DFT results

Compound, Symmetry, System, Functional, Result, experimental value
Fe₂MgO₄, "Fd3̄m, No. 227", -, r2SCAN+U, density 4.38 g/cm³, "density = 4.52 g/cm³ (spinel, X-ray density)"
OSnU₃, "Pm3̄m, No. 221", -, PBE, density 13.68 g/cm³; energy above competing phases 251 meV/atom; cohesive energy 5.79 eV/atom; states at Fermi level 2.41 per eV per atom, -
CoMoCl5, C2/m, -, PBE, density 2.72 g/cm³; energy above competing phases 20 meV/atom; cohesive energy 3.43 eV/atom, -
GeNa₂Zn, "P6₃/mmc, No. 194", -, r2SCAN, density 3.56 g/cm³; cohesive energy 2.07 eV/atom; states at Fermi level 0.06 per eV per atom, -
M'-type GdO₄Ta, -, -, r2SCAN, shear modulus 74 GPa; Young's modulus 193 GPa, -
Ga₅Mg₂, "I4/mmm, No. 139", -, PBE, shear modulus 27 GPa; Young's modulus 69 GPa, -
BF₄Li, "Cmcm, No. 63", -, r2SCAN+rVV10, volume 10 Å³/atom, "BF4Li (P3121): volume = 12.67 Å³/atom (200 K, diffraction)"
NaLiBa2F6, Cmc21, -, r2SCAN, formation energy -3.6 eV/atom, -
CaI₄Sr, "Imma, No. 74", -, r2SCAN+rVV10, calculated least direct gap 4.07 eV, -
LiMnTe2, I-42d, "double counting: fixed, kelvin: 600", PBEsol+DMFT at 600 K with a fixed double counting, "magnetic ions' share of the states at the poorer edge of the gap by DMFT, taken as 0 if there is no gap or a wide band sets it 0.0 %", -
C₄N₄S, "P1̄, No. 2", -, r2SCAN+D4, density 1.64 g/cm³; energy above competing phases 495 meV/atom, -
Ca₂MgN₂, "I4/mmm, No. 139", -, r2SCAN, density 2.60 g/cm³; energy above competing phases 172 meV/atom; cohesive energy 3.89 eV/atom, -
As₃BiMn₂Sr₂, "Imm2, No. 44", -, r2SCAN, magnetic moment 0.0 μB/atom, -
KAgTe2, P4/nmm, temperature: 800, "PET-MAD, by classical dynamics at 300 K", linear thermal expansion at 300 K in dynamics under a universal potential 38.5 10⁻⁶/K, -
Sb3O2ClF4, P-1, -, r2SCAN+rVV10, volume 18 Å³/atom, -
AgFSSr, "P4/nmm, No. 129", -, r2SCAN, density 5.43 g/cm³; energy above competing phases -16 meV/atom; cohesive energy 4.39 eV/atom, -
Fe₂MgP₂, "Pbcm, No. 57", -, PBEsol, volume 12 Å³/atom, -
cubic F₆SiTl₂, -, -, HSE06, calculated least direct gap 6.25 eV; calculated band gap with spin-orbit coupling 6.02 eV; density 5.66 g/cm³; energy above competing phases -58 meV/atom, density = 5.72 g/cm³
K2CuAuCl6, C2/m, -, HSE06, calculated band gap 1.0 eV, -
HgRbS, "C2/c, No. 15", -, r2SCAN+rVV10, volume 35 Å³/atom, -
Cu₅EuLi₃, "R32, No. 155", -, r2SCAN, magnetic moment 0.0 μB/atom, -
Na3FePtO5, C2/m, -, r2SCAN+U, formation energy -1.5 eV/atom, -
BiK₂Na, "Fm3̄m, No. 225", -, r2SCAN+rVV10, magnetic moment 0.0 μB/atom, -
MnO₆PbTe, "P312, No. 149", -, r2SCAN+rVV10, largest atomic moment 2.49 μB; magnetisation 0.00 T; lead of parallel spins over the best other order -7 meV per magnetic atom, -
Cu₂Ni, "I4/mmm, No. 139", -, r2SCAN, magnetic moment 0.0 μB/atom, -
F₅NiRb₃, "P4/mmm, No. 123", -, r2SCAN+U, volume 18 Å³/atom, -
F₆PbTl₂, "P3̄m1, No. 164", -, HSE06, calculated least direct gap 3.74 eV, -
Ag2RaSnS4, I-42m, -, r2SCAN, density 5.51 g/cm³; energy above competing phases 9 meV/atom; cohesive energy 3.69 eV/atom, -
CaCdMg₂S₄, "Pmn2₁, No. 31", -, r2SCAN, volume 25 Å³/atom, -
CsRbAgAu, F-43m, -, PBE-1/2, excess of the least direct gap over the band gap in PBE-1/2 0.69 eV, -
AgAs₃Mn₂Sr₂, "P3m1, No. 156", -, r2SCAN, volume 24 Å³/atom, -
InNaPt₆Zn₄, "I4/mmm, No. 139", -, r2SCAN, bulk modulus 166 GPa, -